DFT results

| crystal | space group | case | theory | remark | result | experiment |
|---|---|---|---|---|---|---|
| Ca$_{2}$SnGeTe$_{4}$ | P2/m | point defect $\mathrm{Ga_{Sn}}$, substitution level 1/4 | r²SCAN | - | energy of substitution 0.6 eV | - |
| EuCrO4 | I41/amd | (110) surface, 10.3 Å film | PBEsol | - | surface energy per unit area 0.6 J/m^2 | - |
| Ni$_{5}$GeS$_{2}$ | I4/mmm | two-dimensional (2D) nanosheet, number of layers: 1 | SevenNet-l3i5 (machine-learned potential) | doubtful: it includes the strain energy of another functional's geometry | formation energy from the elements -0.3 eV atom⁻¹ | - |
| intermetallic MoRuAl(110) slab | I4mm | 4.2 Å slab | LDA | - | density of states N(E) averaged over approximately E$_{F}$ ± 0.2 eV 0.860 states/eV per atom | - |
| scheelite-type RbO$_{4}$I(001) slab | - | 6.5 Å slab | HSEsol | - | calculated E$_{g}$ 4.9 eV | - |
| intermetallic Zr$_{2}$Ni$_{7}$ | C2/m | - | r²SCAN | - | lattice constant a 4.649 Å; b 8.155 Å; c 6.239 Å; volumetric mass density 8.665 g cm⁻³; average nearest-neighbour interatomic distance 2.443 Å; lattice angle β of the conventional cell 106.0 ° | a = 4.698 Å (experimental cell quoted from ICSD 2778, on the paper's own axes) |
| Cd$_{2}$Hg$_{2}$SeTe$_{2}$S | Cm | - | Stillinger-Weber (force field) | - | S-wave velocity of the polycrystalline material 1.721 km/s; elastic Debye temperature θ$_{D}$ 184.6 K | - |
| Sc$_{6}$GeAs$_{2}$Te$_{3}$ | P-1 | - | HSE06 | - | density of states N(E) averaged over approximately E$_{F}$ ± 0.4 eV 0.312 states/eV per atom | - |
| sodium lithium zinc telluride NaLiZnTe$_{2}$ | P3m1 | - | HSE06 | - | calculated max. energy gap near E$_{F}$ 1.773 eV; calculated electronic gap between occupied and empty levels 1.773 eV | - |
| ordered Rb$_{0.5}$Li$_{0.5}$Cl | Cmcm | point defect $\mathrm{V_{Li}}$[0], 48-atom host supercell | PBEsol | - | net spin magnetisation per cell 0.938 Bohr magnetons; maximum atom-resolved spin moment 0.113 Bohr magnetons | - |
| iridium gold silicide Ir$_{2}$AuSi$_{2}$ | I4/mmm | (101)-oriented surface, 6.9 Å slab | PBEsol | - | density of states N(E) averaged over approximately E$_{F}$ ± 0.2 eV 0.414 states/eV per atom | - |
| intermetallic WPt$_{6}$In | P4/mmm | point defect $\mathrm{V_{W}}$[0], supercell size: 32 atoms, reference: pure elements | MS1 | doubtful: it includes the strain energy of another functional's geometry | E$_{form}$ 0.4 eV | - |
| potassium thallium iodide KTlI$_{2}$ | R-3m | (11-20)-oriented surface, 12.3 Å slab | HSEsol | - | calculated E$_{g}$ 3.5 eV | - |
| intermetallic SrPtAl$_{6}$ | P4/mmm | point defect $\mathrm{Sr_{i}}$[0], 32-atom host supercell | rVV10 | - | density of states N(E) averaged over approximately E$_{F}$ ± 0.4 eV 0.285 states/eV per atom | - |
| Sr4Mg3Ag | P4/mmm | (110) surface, 14.3 Å film | r²SCAN | - | density of states N(E) averaged over approximately E$_{F}$ ± 0.2 eV 0.839 states/eV per atom | - |
| intermetallic Ni$_{3}$Al | P6$_{3}$/mmc | point defect $\mathrm{Al_{Ni}}$[0], 24-atom host supercell | r²SCAN | - | density of states N(E) averaged over approximately E$_{F}$ ± 0.4 eV 0.780 states/eV per atom; spin polarization near the Fermi level -8.18 %; maximum atom-resolved spin moment 0.102 Bohr magnetons | - |